Calculated properties

- La2N2Se (space group C2/c), electrons: HSE06 + spin-orbit coupling thermopower S with 1e+18 carriers/cm³ at 300 K -425 μV/K, thermopower S with 1e+19 carriers/cm³ at 300 K -249 μV/K, thermopower S with 1e+20 carriers/cm³ at 300 K -157 μV/K, thermopower S with 1e+21 carriers/cm³ at 300 K -76 μV/K
- CaBi2Ta2O9 (space group Cmc21), electrons: HSE06 + spin-orbit coupling thermopower S with 1e+18 carriers/cm³ at 900 K -660 μV/K, thermopower S with 1e+19 carriers/cm³ at 900 K -462 μV/K, thermopower S with 1e+20 carriers/cm³ at 900 K -268 μV/K, thermopower S with 1e+21 carriers/cm³ at 900 K -116 μV/K
- monoclinic WZnSr$_2$O$_6$, holes: HSE06 + spin-orbit coupling thermopower S with 1e+18 carriers/cm³ at 300 K 648 μV/K, thermopower S with 1e+19 carriers/cm³ at 300 K 453 μV/K, thermopower S with 1e+20 carriers/cm³ at 300 K 277 μV/K, thermopower S with 1e+21 carriers/cm³ at 300 K 136 μV/K
- WMg$_3$N$_4$ (space group Pmn2$_1$, #31): DFT-r2SCAN average phonon frequency of the Mg atoms 320 1/cm, average phonon frequency of the W atoms 203 1/cm, average phonon frequency of the N atoms 560 1/cm
- AgSnSeF (space group P4/nmm): r2SCAN + spin-orbit coupling (remark: The undoped crystal's own electrons and holes change the coefficient by 10 μV/K or more up to 10¹⁸ per cm³ at 900 K, and the second set's often at heavier doping and lower temperature too. Those values hang on the gap, and on giving electrons and holes the same relaxation time. r2SCAN usually makes a gap too narrow. HSE06 gives these bands a gap of 1.60 eV) intrinsic thermopower at 600 K -60 μV/K, intrinsic thermopower at 900 K -63 μV/K
- Na3Sr3GaAs4 (space group P63mc): r2SCAN+rVV10 upper-bound estimate of the polarization reversal barrier E$_b$ 54.8 meV per atom, upper bound on the polar well depth 54.8 meV per atom, nonpolar reference energy per atom above the polar state 54.8 meV per atom
- ordered AgSn$_{0.5}$Si$_{0.5}$Te$_2$ (space group Fmm2, #42): r2SCAN + spin-orbit coupling (remark: The undoped crystal's own electrons and holes change the coefficient by 10 μV/K or more up to 10¹⁸ per cm³ at 600 K and up to 10¹⁹ at 900 K, and the second set's often at heavier doping and lower temperature too. Those values, of which some even have their sign reversed, hang on the gap, and on giving electrons and holes the same relaxation time. r2SCAN usually makes a gap too narrow. HSE06 gives these bands a gap of 0.70 eV) undoped electrical conductivity over relaxation time along the a axis at 300 K 0.00060 ×10¹⁸ per Ω m s, undoped electrical conductivity over relaxation time along the a axis at 600 K 0.11 ×10¹⁸ per Ω m s, undoped electrical conductivity over relaxation time along the a axis at 900 K 0.84 ×10¹⁸ per Ω m s, intrinsic electrical conductivity in the b direction divided by the relaxation time at 300 K 0.00029 ×10¹⁸ per Ω m s, intrinsic electrical conductivity in the b direction divided by the relaxation time at 600 K 0.062 ×10¹⁸ per Ω m s, intrinsic electrical conductivity in the b direction divided by the relaxation time at 900 K 0.53 ×10¹⁸ per Ω m s
- GeSb2Se4 (space group R3m), holes: HSE06 + spin-orbit coupling thermopower S with 1e+18 carriers/cm³ at 900 K 7 μV/K, thermopower S with 1e+19 carriers/cm³ at 900 K 50 μV/K, thermopower S with 1e+20 carriers/cm³ at 900 K 162 μV/K, thermopower S with 1e+21 carriers/cm³ at 900 K 67 μV/K
- Na3CaMg3AlF14 (space group R-3m): DFT-r2SCAN average volume per atom 11.8 Å³/atom [experimental value: volume 11.84 Å³/atom (diffraction)]
- CH$_3$KN$_2$O (space group Pbca, #61): r2SCAN+rVV10 mean force-constant self-term for K 41 N/m, mean force-constant self-term for C 871 N/m, mean force-constant self-term for O 373 N/m, mean force-constant self-term for N 691 N/m, mean force-constant self-term for H 262 N/m
- Ag$_2$BaSiSe$_2$S$_2$ (space group C2, #5): r2SCAN+rVV10 and r2SCAN (remark: signs depend on the cell's orientation) piezoelectric coefficient d$_{34}$ 5.3 pC/N, piezoelectric coefficient d$_{36}$ 8.9 pC/N
- monoclinic BiBaO$_3$ (space group C2/m, #12): r2SCAN + spin-orbit coupling (remark: The undoped crystal's own electrons and holes change the coefficient by 10 μV/K or more up to 10¹⁸ per cm³ at 300 K, up to 10²⁰ at 600 K and up to 10²⁰ at 900 K, and the second set's often at heavier doping and lower temperature too. Those values, of which some even have their sign reversed, hang on the gap, and on giving electrons and holes the same relaxation time. r2SCAN usually makes a gap too narrow. HSE06 gives these bands a gap of 0.59 eV) S (undoped, τ ∝ 1/DOS, 300 K) -364 μV/K, S (undoped, τ ∝ 1/DOS, 600 K) -204 μV/K, S (undoped, τ ∝ 1/DOS, 900 K) -150 μV/K
- Ce$_2$BaO$_4$ (space group Pnma, #62), at 300 K: r2SCAN+U upper cut-off frequency enclosing 50% of the integrated spectral thermal conductivity κ(ω) 51 1/cm, upper cut-off frequency enclosing 90% of the integrated spectral thermal conductivity κ(ω) 127 1/cm
- ZnO (space group P63mc), electrons: HSE06 + spin-orbit coupling (S²σ/τ)_max at T = 300 K 2.0 ×10¹⁰ W/(m K² s), (S²σ/τ)_max at T = 600 K 5.6 ×10¹⁰ W/(m K² s), (S²σ/τ)_max at T = 900 K 10 ×10¹⁰ W/(m K² s)
- VCrSr$_2$O$_6$ (space group Fm-3m, #225), at 600 K: r2SCAN+U cubic anharmonicity of the forces at classical thermal amplitudes as a percentage of the harmonic term 21, percentage contribution of four-phonon processes to the scattering of heat-carrying phonons 21, percentage of lattice thermal conductivity from wave-like tunnelling 17
- PdHg$_2$Rb$_2$Cl$_8$ (space group C2/m, #12), electrons: HSE06 + spin-orbit coupling (S²σ/τ)_max at T = 300 K 14 ×10¹⁰ W/(m K² s), (S²σ/τ)_max at T = 600 K 18 ×10¹⁰ W/(m K² s), (S²σ/τ)_max at T = 900 K 20 ×10¹⁰ W/(m K² s)